DFT results

[DFT (PBE)] (110)-oriented B1 NSc surface, 12.8 Å thick layer: calculated band gap = 0.2 eV [measured: bulk NSc (rock salt, Fm-3m): band gap 1.2 eV (ARPES)]
[PBE0] ordered Ta1.5Nb0.5O5 (Pm): calculated widest gap near the Fermi level = 4.178 eV, calculated gap between filled and empty levels = 4.178 eV
[DFT (PBEsol)] SnGeSi2O8 (P-1): mean electron effective mass = 0.31 electron masses
[PET-MAD-S 1.6 (machine-learned potential)] (111)-oriented fluorite-type BaCl2 surface, 4.2 Å thick layer: surface energy = 0.2 J/m²
[DFT-LDA] MoSeTe (P63mc), sheet, 1 layer (remark: doubtful): ionization potential = 5.0 eV
[DFT (PBEsol)] (11-20)-oriented h-MgO surface (P63/mmc), 10.5 Å thick layer: electron affinity = 2.2 eV [measured: MgO (rocksalt, Fm-3m): electron affinity 0.85 eV (300 K)]
[r²SCAN+rVV10] (010)-oriented O5Ta2 surface (Cmmm), 6.5 Å thick layer: ionization potential = 5.9 eV
[rev-vdW-DF2] gahnite (Al2O4Zn), germanium replacing aluminum, sublattice concentration 1/8: calculated widest gap near the Fermi level = 2.828 eV, calculated gap between filled and empty levels = 0.000 eV
[PBEsol+U] ordered Zr0.5Ti0.5O2 (Pmn21), aluminum replacing titanium, sublattice concentration 1/4: calculated widest gap near the Fermi level = 3.238 eV, calculated gap between filled and empty levels = 0.047 eV [measured: undoped Zr0.5Ti0.5O2 (alloy, Pbcn): band gap 3.65 eV (diffuse reflectance at room temperature)]
[MACE-MPA-0 (machine-learned potential)] CoGePtSi (Pmn21): formation energy = -0.5 eV per atom
[DFT (PBEsol)] C5Ta4Zr (R-3m), boron replacing carbon (site 3 of 3), 5% B-doped: lattice constant a = 3.175 Å, lattice constant c = 38.89 Å, mean distance from the doped site to its 6 nearest neighbours = 2.254 Å, change in volume per atom = 0.410 %
[DFT (PBEsol)] AsBrZr (P3m1), freestanding sheet, 1L (remark: doubtful): ionization potential = 6.1 eV
[DFT (PBE)] Re3Ni, (0001) film, about 9 Å thick: lattice constant a = 5.407 Å, mean distance to the nearest neighbour = 2.590 Å, height between the outermost atoms = 6.495 Å
[r2SCAN meta-GGA] ThTi2O6 (C2/m), (010) surface, 7.6 Å film: mean distance to the nearest neighbour = 1.886 Å, distance between the film's outermost nuclei = 6.166 Å, shortest distance between two atoms = 1.761 Å
[HSE06 hybrid DFT] Bi2GeTe4 (R3m), freestanding sheet, 1L: calculated smallest direct gap = 0.832 eV [measured: bulk Bi2GeTe4 (alloy, R-3m): band gap 0.18 eV (10 K, photon-energy-dependent ARPES)]
[DFT (PBE)] CoCu2 (I4/mmm): net magnetic moment = 0.5 μB per atom
[PBEsol+D3(BJ)] (001)-oriented CaI2 surface (Pnnm), 6.8 Å thick layer (remark: doubtful: it includes the strain energy of another functional's geometry): surface energy = 0.5 J/m²
[DFT (PBE)] PbSnSSe (R3m), neutral S vacancy, 28-atom cell: mean outward shift of the defect site's first shell of neighbours = -0.038 Å, largest shift of a host atom = 0.166 Å
[vdW-DF2] rutile VO2 (P42/mnm): density of states within about 0.2 eV of the Fermi level = 0.505 states/eV per atom, spin polarisation near the Fermi level = 99.38 %, largest spin moment on one atom = 1.036 μB
[DFT (PBEsol)] ordered Si0.5Ge0.5 (Cm), neutral silicon monovacancy (site 2 of 6), 36-site supercell, μ_Ge at the Ge-rich limit (remark: doubtful: it includes the strain energy of another functional's geometry): formation energy = 3.0 eV
[LAK] Al4CuIr (I422): density of states within about 0.4 eV of the Fermi level = 0.362 states/eV per atom
[DFT (PBEsol)] Co (Fm-3m), (111) surface, 8.0 Å film: density of states within about 0.2 eV of the Fermi level = 0.781 states/eV per atom, spin polarisation near the Fermi level = -61.58 %, largest spin moment on one atom = 1.698 μB
[RPBE] ordered Ba0.5Sr0.5ZrO3 (Fm-3m): calculated band gap = 3.2 eV
[DFT-LDA] SiWZr (P-62m) (remark: doubtful: it includes the strain energy of another functional's geometry): formation energy = -0.6 eV per atom
[HSE06@PBE] (010)-oriented ordered In0.6Al0.4P0.4As0.6 surface (Cm), 8.3 Å thick layer: calculated smallest direct gap = 2.096 eV
[MACE-MPA-0 (machine-learned potential)] ordered Cs0.5Rb0.5Na2BO3 (Pmm2): volume = 15 Å³ per atom
[DFT (PBEsol)] MnTe, (110) film, about 10 Å thick, with Sn for the outermost Mn: density of states within about 0.2 eV of the Fermi level = 0.597 states/eV per atom, spin polarisation near the Fermi level = -13.18 %, largest spin moment on one atom = 3.652 μB
[DFT (PBE)] (100)-oriented Ga2InN3 surface (Cmc21), 10.0 Å thick layer: mean distance to the nearest neighbour = 1.954 Å, distance between the film's outermost nuclei = 8.601 Å, shortest distance between two atoms = 1.852 Å
[PBE+D4] SeTe (P4/mmm): density of states within about 0.2 eV of the Fermi level = 0.525 states/eV per atom, mean Fermi velocity = 14.75 10⁵ m/s
[DFT (PBEsol)] NTi (I4/mmm): density of states within about 0.4 eV of the Fermi level = 0.404 states/eV per atom, Drude plasma energy (mean over directions) = 7.910 eV, Drude plasma energy (in the basal plane) = 7.897 eV, Drude plasma energy (along c) = 7.935 eV, resistivity times mean free path, ρλ (mean over directions) = 5.926 10⁻¹⁶ Ω m², resistivity times mean free path, ρλ (in the basal plane) = 5.936 10⁻¹⁶ Ω m² [measured: NTi (Fm-3m): plasma energy 7 eV]
[PBEsol+D3(BJ)] K5P3Sr2 (I4/mmm): calculated band gap = 0.4 eV
[rSCAN] (001)-oriented BaSi surface (Cmcm), 4.1 Å thick layer (remark: doubtful: it includes the strain energy of another functional's geometry): surface energy = 0.5 J/m²